Crystal & Space group & System & Functional & Remark & Electron affinity [eV] & lab value \\
\hline
wurtzite germanium carbide (10$\bar{1}$0) surface & P6$_3$mc & film thickness: 14.1 Å, termination: H & PBE+D3(BJ) & - & 1.84 & - \\
Ga$_3$Sb$_2$P (010) surface & Imm2 & 18.7-Å-thick slab & DFT (r2SCAN) & - & 4.20 & - \\
Cs2SnCl6 & Fm-3m & (111) surface, 17.3 Å film & revPBE & - & 3.92 & - \\
β-Si3N4 & P63/m & (0001) surface, 5.8 Å film & PBE0@PBE & - & 2.99 & Si3N4 (amorphous): electron affinity 2 eV \\
BiSbTeSe$_2$ & - & 2D sheet & DFT (PBE) & doubtful & 5.10 & - \\
Tl2O & - & sheet & DFT (PBEsol) & - & 4.08 & - \\
ordered Sn$_{0.25}$Si$_{0.75}$ (11$\bar{2}$0) surface & P3m1 & film thickness: 8.0 Å, termination: H & DFT (r2SCAN) & - & 3.15 & - \\
ordered In$_{0.2}$Al$_{0.8}$Sb (100) surface & Imm2 & 4.5-Å-thick slab & vdW-DF-cx & - & 3.53 & - \\
theta-aluminum oxide (110) surface & - & 11.4-Å-thick slab & DFT (r2SCAN) & - & 2.81 & Al2O3 (phase not stated): electron affinity 1.92 eV \\
3R-tungsten disulphide & R3m & 2D sheet, 3-layer-thick film & HSE06@PBE & doubtful & 3.64 & - \\
α-germanium monoselenide & - & 2D sheet, 2-layer-thick film & DFT-LDA & - & 3.83 & GeSe (Pnma): electron affinity 4.27 eV (ionisation energy less the band gap) \\
ordered Hf$_{0.8}$Zr$_{0.2}$Se$_2$ & C2/m & 2D sheet, 2-layer-thick film & r²SCAN+D3(BJ) & - & 5.05 & - \\
LiSbTe2 & R-3m & (11-20) surface, 8.5 Å film & DFT (PBE) & - & 3.99 & - \\
K2GeF6 & P-3m1 & (10-10) surface, 9.7 Å film & RPBE & - & 0.75 & - \\
indium(III) antimonide & - & slab cut parallel to the (110) plane, roughly 12 Å in thickness, outermost Sb sites occupied by P & HSE06@PBE & - & 4.29 & - \\
GaTeCl & Pnnm & 2D sheet, 2-layer-thick film & r²SCAN+D3(BJ)-ATM & - & 4.19 & - \\